compound & symmetry & case & measured & theory & result \\
\hline
orthorhombic ZnBe$_{2}$Te$_{3}$ & Imm2, no. 44 & temperature: 300 & - & r²SCAN & lattice thermal conductivity along c at 300 K by the Boltzmann equation in r2SCAN 19.53 W/(m K) \\
monoclinic CdSiAsP & Cc, no. 9 & temperature: 300 & - & r²SCAN & lattice thermal conductivity along c at 300 K by the Boltzmann equation in r2SCAN 10.30 W/(m K) \\
orthorhombic Ba$_{2}$SrTi$_{2}$O$_{7}$ & Fmm2, no. 42 & temperature: 300 & - & r²SCAN & lattice thermal conductivity along c at 300 K by the Boltzmann equation in r2SCAN 4.75 W/(m K) \\
orthorhombic MgGa$_{2}$SnN$_{4}$ & Pmn2$_{1}$, no. 31 & temperature: 300 & - & r²SCAN & lattice thermal conductivity along c at 300 K by the Boltzmann equation in r2SCAN 62.62 W/(m K) \\
tetragonal Hg$_{2}$GeSiP$_{4}$ & I$\bar{4}$, no. 82 & temperature: 300, grain: 1 & - & r2SCAN+rVV10 & lattice thermal conductivity along c at 300 K by the Boltzmann equation in r2SCAN 2.37 W/(m K) \\
rhombohedral Ba$_{3}$Sc$_{4}$O$_{9}$ & R$\bar{3}$, no. 148 & temperature: 300 & - & r²SCAN & lattice thermal conductivity along c at 300 K by the Boltzmann equation in r2SCAN 2.59 W/(m K) \\
rhombohedral CuTaO$_{3}$ & R$\bar{3}$c, no. 167 & temperature: 300 & - & r²SCAN & lattice thermal conductivity along c at 300 K by the Boltzmann equation in r2SCAN 4.86 W/(m K) \\
InGeTe3 & P-31m & - & InGeTe3 (R-3): thermal conductivity 1.083 W/(m K) (polycrystal, 300 K, less the electrons' part, total conductivity less the Wiedemann-Franz electronic part) & r2SCAN+rVV10 & lattice thermal conductivity along c at 300 K by the Boltzmann equation in r2SCAN 0.76 W/(m K); free path beyond which half of the heat is carried at 300 K by the Boltzmann equation in r2SCAN 35.6 nm; share of the heat-carrying phonons' scattering that is by four-phonon collisions at 300 K by the Boltzmann equation in r2SCAN 7.0 % \\
orthorhombic Ba$_{2}$Sc$_{2}$O$_{5}$ & Ima2, no. 46 & temperature: 300 & - & r²SCAN & lattice thermal conductivity along c at 300 K by the Boltzmann equation in r2SCAN 3.85 W/(m K) \\
stannite Cu$_{2}$MgSnSe$_{4}$ & - & temperature: 300 & - & r²SCAN & lattice thermal conductivity along c at 300 K by the Boltzmann equation in r2SCAN 4.42 W/(m K) \\
orthorhombic SrZn$_{2}$O$_{3}$ & Cmc2$_{1}$, no. 36 & temperature: 300 & - & r²SCAN & lattice thermal conductivity along c at 300 K by the Boltzmann equation in r2SCAN 5.28 W/(m K) \\
CdZn4Se4S & I-4 & temperature: 300 & - & r²SCAN & lattice thermal conductivity along c at 300 K by the Boltzmann equation in r2SCAN 7.53 W/(m K) \\
Cu2CdIn2S5 & Cm & temperature: 300 & - & r²SCAN & lattice thermal conductivity along c at 300 K by the Boltzmann equation in r2SCAN 5.50 W/(m K) \\
orthorhombic ScInTe$_{3}$ & Pnma, no. 62 & temperature: 300, grain: 20 & - & r²SCAN & lattice thermal conductivity along c at 300 K by the Boltzmann equation in r2SCAN 0.95 W/(m K) \\
orthorhombic AgTaWO$_{6}$ & Pna2$_{1}$, no. 33 & temperature: 300 & - & r²SCAN & lattice thermal conductivity along c at 300 K by the Boltzmann equation in r2SCAN 1.50 W/(m K) \\
tetragonal AgZn$_{2}$AlTe$_{4}$ & I$\bar{4}$, no. 82 & temperature: 300 & - & r²SCAN & lattice thermal conductivity along c at 300 K by the Boltzmann equation in r2SCAN 4.09 W/(m K) \\